First-principles data

formula	space group	case	experimental value	functional	result
AlB2-type MgB2	P6/mmm	-	-	DFT-PBEsol	ωln 61.6 meV; London penetration depth λL in the clean limit 35 nm; ξ0 (clean limit) 81 nm; Fermi-surface variation of the superconducting energy gap Δ 178 %; product λ⟨ω²⟩ of EPC constant and mean square phonon frequency 2665 meV²
BaMgMn2O6	P-31m	-	-	DFT-r2SCAN	formation enthalpy -2.5 eV atom⁻¹
SnP	I4mm	-	-	DFT-r2SCAN	formation enthalpy 0.0 eV atom⁻¹
delafossite CuGaO2	-	temperature: 300, mass of: Cu, mass: 16.0	-	Boltzmann equation in r2SCAN+U, with Cu's mass set to 16	off-diagonal fraction of the phonon thermal conductivity at 300 K in an r2SCAN+U BTE calculation with the mass of one atomic species changed 0.64 %; four-phonon scattering fraction for heat-carrying phonons at 300 K (BTE, r2SCAN+U, one element's mass changed) 9.6 %; κ-weighted median phonon MFP at 300 K with mass substitution on one element (Boltzmann transport, r2SCAN with Hubbard U) 125.4 nm; κ_lat(300 K) along the a axis from the BTE with r2SCAN+U force constants and mass substitution on one element 26.56 W m-1 K-1; κ_lat,b(300 K) from r²SCAN+U BTE calculations with the mass of one atomic species changed 26.56 W m-1 K-1; κL along c at 300 K (r2SCAN+U BTE, modified mass for one element) 38.98 W m-1 K-1
La2Be3B6O15	Cc	-	-	r2SCAN+rVV10	net magnetization 0.0 μB per atom
CsHf2Zr4As3Te6	C2/m	-	-	DFT-PBEsol	ρ0λ 31.0 10⁻¹⁶ Ω m²; resistivity–mean free path product along the most favorable axis 20.7 10⁻¹⁶ Ω m²; signed spin polarisation of the current (majority +, minority −) 0.00 %; ratio of the second-smallest to the smallest plasma frequency 10.7
HfZrB4	P6/mmm	-	-	DFT-r2SCAN	average volume per atom 10 Å^3/atom
Be4TeSe3	P-43m	-	-	r2SCAN+rVV10	B0 75 GPa
WReB8	P-6m2	-	-	DFT-r2SCAN	modulus of rigidity (G) 241 GPa; Young's modulus E 576 GPa
PtGeIrAsS2	Pca2_1	-	-	r2SCAN+rVV10	formation enthalpy -0.7 eV atom⁻¹
CdTa2O6	R3	-	-	r2SCANh	average volume per atom 13 Å^3/atom
TaNi2TeSe	Pnma	-	-	DFT-r2SCAN	ρ(300 K) 71 uOhm cm
Sc2BS	R-3m	-	-	DFT-r2SCAN	net magnetization 0.0 μB per atom
Ni10Si2AsO16	R-3m	-	-	r2SCAN+U	average volume per atom 10 Å^3/atom
ScSbSe3	R3m	-	-	r2SCAN+rVV10	formation enthalpy -1.1 eV atom⁻¹
YCd2ZnP3	P6_3/mmc	-	-	DFT-PBEsol	computed direct band gap 1.12 eV
Ti2O3	Pbcn	-	Ti2O3 (R-3c): volume 10.53 Å³/atom (diffraction)	r2SCAN+U	average volume per atom 10 Å^3/atom
Y3AlB	Pm-3m	-	-	DFT-PBEsol	modulus of rigidity (G) 38 GPa; Young's modulus E 96 GPa
Zr2Nb4In	Cmmm	-	-	r2SCAN+rVV10	ρ 8.08 g/cm3; decomposition energy ΔEd (compound minus competing phases) 89 meV/atom; cohesive energy 6.02 eV atom⁻¹; density of states at the Fermi level 1.28 per eV per atom
MgZn2P2	P-3m1	-	-	DFT-HSE06	computed bandgap 1.2 eV
Fe2NiH	I4mm	-	-	phonons alone in PBEsol, with the spins held in order, at 300 K	phonon-limited electrical resistivity at 300 K 5.94 uOhm cm; electronic mean free path ℓ (300 K, phonon scattering only) 30.4 nm
BiAuO2	P2_1/m	-	-	DFT-r2SCAN	formation enthalpy -0.8 eV atom⁻¹
Ba2SiSb4	P-1	-	-	DFT-r2SCAN	ρ 5.43 g/cm3; decomposition energy ΔEd (compound minus competing phases) 85 meV/atom; cohesive energy 3.39 eV atom⁻¹; density of states at the Fermi level 0.04 per eV per atom
KNa5AlAs3	P-1	-	-	DFT-HSE06	computed direct band gap 1.42 eV
La2Al2TeSe5	Amm2	-	-	DFT-HSE06	computed bandgap 0.9 eV
Nb3VNi2	Fmm2	-	-	DFT-r2SCAN	net magnetization 0.2 μB per atom
Ca4N2F	P4/mmm	-	-	DFT-r2SCAN	computed bandgap 0.0 eV
SrB2O4	R-3c	-	-	DFT-r2SCAN	ion-clamped dielectric constant 2.64
BiSbS3	Pnma	-	-	HSE06+D3	formation enthalpy -0.4 eV atom⁻¹
Ti2NbWO8	P2/m	-	-	r2SCAN+U	average volume per atom 11 Å^3/atom
SrGe2Br6	Pa-3	-	-	DFT-HSE06	formation enthalpy -1.1 eV atom⁻¹
ZrGe2N4	R-3m	wavelength: 355, thickness: 2000, diameter: 50, bias: 3, gap: HSE06, bands: semilocal	-	AMSET (on r2SCAN's bands)	photodiode electron mobility μn 314.1 cm²/Vs; mobility μp of holes in the photodiode material 53.4 cm²/Vs